Computed values

According to evGW0, CsH₅HfO₅ (Cm, monoclinic) has a computed band gap of 7.98 eV.
According to r2SCAN, of the electrons alone, at long wavelengths, AuPRb₂ (Cmcm, orthorhombic) has a double refraction of 0.649 and a real part of the refractive index of 2.438.
At the r²SCAN level, Cu3Au-type NaPb₃ shows a calculated density of 9.13 g/cc, a ΔE vs. competing phases of -11 meV per atom, a cohesive energy per atom of 2.54 eV/atom and a total density of states (TDOS) at EF of 0.63 per eV per atom.
At the r2SCAN+rVV10 level, As₄Ca₃Ga₂ (C2/c, monoclinic) shows an electron effective mass for density of states calculations of 0.69 mₑ, an electron effective mass in the lightest direction of 0.37 mₑ, an electron effective mass in the heaviest direction of 0.62 mₑ, an energy separation to the next conduction band at the CBM of 0.24 eV, a valence-band DOS effective mass of 0.31 mₑ and a smallest principal effective mass of holes of 0.16 mₑ.
According to r²SCAN, Na₈S₉Sb₂ (P3̄m1, trigonal) has a calculated density of 2.12 g/cc and a cohesive energy per atom of 3.05 eV/atom.
At the r2SCAN, averaged at 300 K level, selenium disulfide (R3̄m, rhombohedral) shows an average hole effective mass of 0.64 mₑ.
At the r²SCAN level, Mn2O3 (R-3) shows an average volume per atom of 10.0 Å³ per atom. Experiment gives Mn2O3 (Ia-3) a volume of 10.48 Å³/atom (diffraction).
According to Boltzmann equation in PBEsol, zirconium oxysulfide (P2₁3, cubic) has a directionally averaged lattice thermal conductivity κl at 300 K from the phonon BTE with PBEsol force constants of 8.58 W/m·K.
According to r2SCAN+D4, VTe4I (P-1) has a calculated density of 5.96 g/cc and a ΔE vs. competing phases of 104 meV per atom.
At the r²SCAN level, MgO (Fm-3m) (temperature: 300, carriers: electrons, doping: 19) shows an AMSET electron mobility along the second-best axis at 300 K of 234 cm²/Vs, a ratio of POP to total scattering rate for electrons in the pristine crystal at T = 300 K of 93 %, an electron POP scattering rate at 300 K (undoped crystal) of 18.6 per ps, an electron mobility at n = 10¹⁹ cm⁻³ and 300 K (AMSET) of 121 cm²/Vs, an electrical conductivity σ calculated with AMSET for 10¹⁹ cm⁻³ electron doping at 300 K of 194 S/cm and a zT_max (n-type, 300 K, assumed κ_lat) of 0.12.
At the HSE level, antimony trioxide (P2₁, monoclinic) shows a computed direct gap Eg^dir of 3.91 eV. Measurements on Sb2O3 (orthorhombic, Pccn) find an optical gap of 3.3 eV.
According to HSE, α-CdSO4 (Pmn21) has a computed band gap of 5.13 eV.